Computed values

1. Ti₆Ga₂As (P-62m): HSE12s computed energy band gap 0.00 eV
2. GaAlN2 (P-4m2): QSGW (remark: doubtful: the differences between the cells may be largely numerical noise or rounding) computed energy band gap 5.04 eV
3. CsRbK₂OI₂ (I4mm): r²SCAN+D3(BJ) computed energy band gap 1.86 eV
4. Li₂RhO₂F (P-3m1): DFT (LDA) computed energy band gap 1.57 eV
5. CuAgCoBr₄ (I-4), +3% uniaxial deformation along [110]: hybrid DFT (HSE06) computed energy band gap 3.08 eV
6. InAlB2N4 (Pm), on the lattice of GaAlB2N4: evGW@r²SCAN computed energy band gap 4.54 eV
7. TiIr₄Al₃ (I4/mmm): DFT (LDA) computed energy band gap 0.00 eV
8. potassium azide (KN₃) (R-3m): hybrid DFT (HSE06) computed energy band gap 5.45 eV
9. LuAl (Pm-3m), -1.6% uniaxial deformation along [001]: hybrid DFT (HSE06) computed energy band gap 0.00 eV
10. wurtzite HgS (P63mc): CAM-B3LYP computed energy band gap 2.92 eV; vs experiment: HgS (cinnabar (alpha), P3121): band gap = 2.1 eV (direct)
11. BaSr₃S₄ (Cmmm): optB88-vdW computed energy band gap 2.58 eV
12. Sc₂In₂YN₅ (C2/m): hybrid DFT (HSE06) computed energy band gap 2.51 eV
13. Ga₄CN₂O (I-42m), constrained to the Al₄CN₂O lattice: HSE12s computed energy band gap 3.49 eV
14. In2GaAl3P6 (P31m): DFT (LDA) computed energy band gap 1.39 eV
15. NbPd (P4/nmm): AM05 computed energy band gap 0.00 eV
16. Y₄Se₅S (P-1): TPSSh computed energy band gap 1.81 eV
17. δ′-NbN (P63/mmc), +0.8% uniaxial strain along [0001]: hybrid DFT (HSE06) computed energy band gap 0.00 eV; vs experiment: unstrained NbN (δ, cubic, Fm-3m): band gap = 0 eV (a metal, no gap)
18. LuAlTa₂O₈ (Imm2): MS2 computed energy band gap 3.11 eV
19. Zn₇Sb (P-6m2): OFR2 computed energy band gap 0.00 eV
20. MnAu₂ (I4/mmm): BLYP computed energy band gap 0.00 eV
21. Na₃LiH₄ (Pm-3m): HSE06@PBE computed energy band gap 4.57 eV
22. Cd₂ZnSe₃ (Cc): hybrid DFT (HSE06) computed energy band gap 1.71 eV; vs experiment: Cd2ZnSe3 (alloy, P63mc): band gap = 1.99 eV (295 K, photoluminescence)
23. chalcopyrite cadmium germanium diphosphide (I-42d), -2% isotropic strain within the (110) plane: DFT (r2SCAN) computed energy band gap 1.39 eV; vs experiment: CdGeP2 (chalcopyrite, I-42d): band gap = 1.8 eV (77 K, direct, band-band peak, E parallel to c, undoped, photoluminescence)
24. copper cyanide (CuCN) (P6mm), constrained to the AuCN lattice: r²SCAN+D3(BJ) computed energy band gap 1.48 eV
25. Ti₄CN₂ (I4/mmm): hybrid DFT (HSE06) computed energy band gap 0.00 eV
26. Ba4N3F (Pm-3m): hybrid DFT (HSE06) computed energy band gap 0.00 eV
27. NO2 (Im-3), at 2 GPa: r²SCAN+D3(BJ) computed energy band gap 3.08 eV
28. Cu2MgGeTe4 (I-4): DFT-PBEsol computed energy band gap 0.00 eV
29. HfSnS₄ (P3m1): PBE0-1/3 (remark: doubtful: the step to a band edge, which was taken from another method's bands, may not hold here) computed energy band gap 3.16 eV
30. CsCl-type RhIn (Pm-3m), -2% biaxial strain in the (001) plane: hybrid DFT (HSE06) computed energy band gap 0.00 eV
31. Rb₂LiBi (Cmcm), +1% isotropic strain within the (001) plane: HLE16 computed energy band gap 1.14 eV
32. CdHg₃Te₄ (I-42m), P = 2 GPa: LAK computed energy band gap 0.00 eV